DFT results

compound, symmetry, system, measured, method, remark, calculated energy gap [eV]
KScSe2, R-3m, -, -, HISS, -, 2.76
SrSc2O4, Fd-3m, with the lattice vectors of CaSc2O4, -, GGA-PBEsol, -, 3.55
Cd2Sn2P3Sb, C2, -, -, HSE12, -, 1.00
MoSi2, P4/mmm, on the lattice of FeSi2, -, MS2, -, 0.00
CaAl2O4, P2_1/m, "under biaxial strain of +1.6% in the (001) plane, other dimensions fixed", -, r2SCAN+rVV10, -, 5.67
PbO, I4/m, -, "PbO (P4/nmm): band gap = 1.94 eV (an indirect gap, at 300 K, by optical absorption, on a single crystal)", HSE, "doubtful: the k-points may have missed a band edge, or a crossing of bands", 2.09
YTe, P4/nmm, -, "YTe (Fm-3m): band gap = 0 eV (a metal, no gap)", r²SCAN, -, 0.00
PbCdS2, C2/m, -, -, HSE, -, 1.50
RbLaIn2Cl6, R3, -, -, HSE, -, 4.50
BaAg3Si, R3m, -, -, GGA-PBEsol, -, 0.00
Rb2SeCl4IBr, I4mm, -, -, HSE, -, 2.39
Cd4SSeTe2, P-42m, +6.75% shear deformation between [001] and [100], -, DFT-LDA, doubtful: the gap is so narrow that the bands may be crossed or inverted, 0.12
InAl2N3, P-3m1, -, -, GLLB-SC, -, 4.15
LiYF4, P4/mmm, -, "LiYF4 (I41/a): optical gap = 10.7 eV (single crystal, reflection spectra)", evGW0@PBEsol, -, 11.42
In2GaAsSb2, P-4m2, at 4 gigapascals, -, HISS, -, 0.90
ScTa5, P-62m, -, -, r²SCAN, -, 0.00